a (100)-oriented orthorhombic Ag₃Sn surface (4.9 Å thin film) was studied in GGA-PBE, where its vacuum work function equals 4.33 eV.
Cd₃GeS₄ (#160) was studied in GGA-PBEsol, where its average DOS within approximately ±0.4 eV of the Fermi level equals 0.103 states/eV per atom and its enthalpy of mixing ΔH_mix from the R3m end members GeS and CdS equals -6.098 meV/atom.
A thin (110)-oriented layer of TaC (thickness ~10 Å, V replacing the outermost Ta atoms) was studied in PW91, where its vacuum work function equals 4.44 eV.
A neutral vacancy on the Si sublattice (site 2 of 2) in Si₂GeN₄ (#11) (simulation box of 28 atoms) was studied in r²SCAN (remark: doubtful), where its highest spin magnetic moment among all atomic sites equals 0.661 μB.
ZrSnS2Se2 (Pm) was studied in r²SCAN+rVV10 (remark: doubtful), where its average DOS within approximately ±0.4 eV of the Fermi level equals 0.123 states/eV per atom.
A neutral vacancy on the Se sublattice in a sheet of WSSe (-1% in-plane biaxial strain, 36-atom supercell) was studied in GGA-PBE (remark: doubtful), where its ionization energy equals 5.09 eV.
Experimentally, bulk MgSiO3 (enstatite, Pbca) has a band gap of 8.8 eV (300 K, normal-incidence specular reflectance). Within PBE+D4, a (100)-oriented MgSiO₃ surface (#12) (12.6 Å thin film) is found to have a calculated minimum direct band gap of 4.607 eV.
When BaAg2S2 (P-3m1) is measured, the volume is 23.97 Å³/atom (diffraction). BaAg₂S₂ (#164) was studied in PET-OMat-S+D3(BJ) (machine-learned potential), where its V/N equals 23.4 Å³/atom.
Within GGA-PBE, a neutral Ca vacancy in CaZnF4 (I41/a) (24-atom cell) is found to have an average outward breathing displacement of the defect's nearest neighbours of 0.296 Å and a greatest distance moved by any host atom of 0.562 Å.
MnFe₃Ni₂ (#123) was studied in GGA-PBE (remark: doubtful), where its average DOS within approximately ±0.4 eV of the Fermi level equals 0.932 states/eV per atom, its spin polarization around the Fermi energy equals -8.80 % and its highest spin magnetic moment among all atomic sites equals 2.605 μB.
a (100)-oriented WGe₂ surface (#139) (6.6 Å thin film) was studied in GGA-PBEsol, where its average DOS within approximately ±0.2 eV of the Fermi level equals 0.745 states/eV per atom.
Within GGA-PBE, a (110)-oriented ScTaO₄ surface (#109) (7.1 Å thin film) is found to have a calculated energy gap of 3.46 eV.
The (11-20) surface of Ga4AlAs5 (R3m) (6.1 Å film) was studied in GGA-PBE, where its electron affinity (EA) equals 4.73 eV.
Within DFT-LDA, a sheet of CuSnO2 (P4mm) (1 layer) is found to have a cleavage energy of 0.46 J/m^2.
TiGeSi (#43) was studied in r²SCAN, where its a equals 4.906 Å, its cell length b equals 8.644 Å, its unit cell dimension c equals 8.433 Å, its ρ equals 5.519 g/cm^3, its mean nearest-neighbor separation equals 2.577 Å and its shortest nearest-neighbor distance equals 2.574 Å.
A (001) film of Li4NH (about 10 Å thick, with Ag for the outermost Li) was studied in r²SCAN, where its ionization energy equals 4.77 eV.